{"compound": "AgCsO", "space_group": "I4/mmm", "method": "r2SCAN", "volume [Å3/atom]": 27.2, "experiment": "volume 26.96 Å³/atom (diffraction)"}
{"compound": "CrO₃", "space_group": "P1̄", "method": "HSE06", "computed VBM–CBM gap [eV]": 1.44, "experiment": "CrO3 (Ama2): band gap 2.0 eV"}